First-principles data

Experimentally, unstrained FeSi2 (P4/mmm) has a volume of 12.88 Å³/atom (diffraction). FeSi2 in P4/mmm (+1% uniaxial strain along [001]) was studied in rVV10, where its average volume per atom equals 12.8 Å³ per atom.
Ga2GeRb2Si in P-6m2 (+3% biaxial strain in the (0001) plane) was studied in LDA (remark: without LO-TO splitting), where its ω_max(Γ) equals 312 cm^-1.
Within HISS, Mg3Pd2 in P-3m1 is found to have an electronic DOS in a window of about ±0.2 eV centered on the Fermi energy of 0.310 states/eV per atom.
Experiment gives OZn (F-43m) a band gap of 3.27 eV (zinc blende). OZn in F-43m was studied in HSE06, where its calculated E_gap equals 2.39 eV.
As measured, unstrained Ge2Ti (Fddd) has a volume of 15.97 Å³/atom (diffraction). Within PBEsol, C54 Ge2Ti (-0.5% biaxial strain in the (001) plane) is found to have an average volume per atom of 15.4 Å³ per atom.
NbRuMo2 in Imm2 was studied in r²SCAN+SOC, where its electronic DOS in a window of about ±0.2 eV centered on the Fermi energy equals 0.892 states/eV per atom and its mean Fermi velocity ⟨v_F⟩ equals 4.056 10⁵ m/s.
tetragonal BaO4W (started as C2/c) was studied in PBEsol, where its second-order elastic constant C33 equals 83.02 GPa, its second-order elastic constant C44 equals 26.76 GPa, its ΔE relative to I41/a equals 0.000 meV atom⁻¹, its Poisson's ratio ν_H in the Hill approximation equals 0.324, its speed of sound (longitudinal, polycrystalline) equals 3.861 km s⁻¹ and its isotropic aggregate V_S equals 1.971 km s⁻¹.
BaCu2Li in R3m was studied in PBEsol, where its ρ_0λ averaged over transport directions equals 16.70 10⁻¹⁶ Ω m², its ab-plane ρ × λ equals 14.53 10⁻¹⁶ Ω m², its product of resistivity and electron mean free path along the c direction equals 23.83 10⁻¹⁶ Ω m², its Poisson's ratio ν_H in the Hill approximation equals 0.349, its speed of sound (longitudinal, polycrystalline) equals 3.088 km s⁻¹ and its isotropic aggregate V_S equals 1.488 km s⁻¹.
Ca2In3Zn in Cm was studied in PBEsol, where its min. optical phonon freq. at Γ (imag. as negative) equals 60.85 cm^-1, its electron-phonon coupling constant λ equals 0.414 and its conduction-electron mean free path at room temperature equals 7.169 nm.
Within PET-OMat-S (machine-learned potential), Ce3Ni2O6 in I4/mmm (remark: without LO-TO splitting) is found to have an ω_max(Γ) of 559 cm^-1.
HfReTi2 in Immm was studied in MACE-MPA-0 (machine-learned potential), where its Hill-averaged shear modulus G_H equals 67.34 GPa, its Young's modulus (Voigt–Reuss–Hill average) equals 177.1 GPa, its Poisson's ratio ν_H in the Hill approximation equals 0.315, its speed of sound (longitudinal, polycrystalline) equals 4.755 km s⁻¹, its isotropic aggregate V_S equals 2.471 km s⁻¹ and its Debye temperature from elastic wave velocities equals 318.1 K.
AlCuF4 in I-4 was studied in RPA@r²SCAN (remark: doubtful: it includes the strain energy of another functional's geometry), where its ΔH_f equals -2.74 eV/atom.
Within HSE06, ordered Hg0.2Zn0.8Te in R3m (+3% uniaxial strain along [1-100]) is found to have a calculated minimum direct band gap of 1.157 eV, an energy relative to the unstrained structure of 4.873 meV atom⁻¹ and a uniaxial stress (+ tensile, − compressive) of 1.737 GPa.
Within SevenNet-l3i5 (machine-learned potential), Al2CuPdTa2 in C2/m is found to have a min. optical phonon freq. at Γ (imag. as negative) of 70.19 cm^-1.
Within HSE06, ClI2Rb3 in P-3m1 is found to have an average volume per atom of 46.2 Å³ per atom.
Within PBEsol, Ba2RuSnO6 in P4/mmm is found to have a K_0 of 160 GPa.